Y3Pt4Zn4 [Immm] | r2SCAN meta-GGA | mean atomic volume 18.8 Å³/atom
EuGeTeO6 [P312, #149] | r2SCAN meta-GGA | mean atomic volume 13.4 Å³/atom
K4PaNp3O12 [R-3] | r2SCAN+U | mean atomic volume 16.1 Å³/atom
ordered CaGa0.5Al0.5 [Cmcm, #63] | r2SCAN meta-GGA | mean atomic volume 24.6 Å³/atom
CaCuAlGe2 [I-4m2] | r2SCAN meta-GGA | mean atomic volume 18.5 Å³/atom
NiPd2Sb6 [P-31m] | r2SCAN meta-GGA | mean atomic volume 23.2 Å³/atom
Sr6CdSn(BO3)6 [R-3, #148] | r2SCAN meta-GGA | mean atomic volume 12.5 Å³/atom
C30H32N4O2S2 [P-1, #2] | r2SCAN+rVV10 | mean atomic volume 9.2 Å³/atom
AgAu2Bi [P4/mmm] | r2SCAN meta-GGA | mean atomic volume 20.4 Å³/atom
Rb2K2V2O7 [C2/m, #12] | r2SCAN meta-GGA | mean atomic volume 18.6 Å³/atom
Zr2CoRu5B2 [P4/mbm, #127] | r2SCAN meta-GGA | mean atomic volume 13.2 Å³/atom
CsNbO3 [P2_1/c, #14] | r2SCAN meta-GGA | mean atomic volume 19.0 Å³/atom [expt.: volume 18.67 Å³/atom (diffraction)]
Pb2TiGeO6 [P4mm, #99] | r2SCAN meta-GGA | mean atomic volume 13.1 Å³/atom
TaTe2Cl6 [P-1, #2] | r2SCAN+rVV10 | mean atomic volume 28.2 Å³/atom [expt.: volume 28.74 Å³/atom (diffraction)]
Zr5Mn4Ga [Pmmm] | r2SCAN meta-GGA | mean atomic volume 18.8 Å³/atom
Cs3CuMn2Cl9 [C2/m, #12] | r2SCAN+U+rVV10 | mean atomic volume 25.5 Å³/atom
CaTm2S4 [Pnma, #62] | r2SCAN meta-GGA | mean atomic volume 22.9 Å³/atom
RbIBrF [R3m, #160] | r2SCAN+rVV10 | mean atomic volume 35.9 Å³/atom
ZrAl3 [Pmmn, #59] | r2SCAN meta-GGA | mean atomic volume 17.4 Å³/atom [expt.: ZrAl3 (I4/mmm): volume 17.28 Å³/atom (diffraction)]
C9H11Cl2NO2 [C2/m, #12] | r2SCAN+rVV10 | mean atomic volume 9.3 Å³/atom
Y4Ru7Ge6 [Im-3m, #229] | r2SCAN meta-GGA | mean atomic volume 17.0 Å³/atom
AcMgPtZn2 [Imm2] | r2SCAN meta-GGA | mean atomic volume 21.6 Å³/atom
Ag4ZnGa [Pmm2, #25] | r2SCAN meta-GGA | mean atomic volume 16.6 Å³/atom
Ti2Au2Ga [Cmmm, #65] | r2SCAN meta-GGA | mean atomic volume 16.8 Å³/atom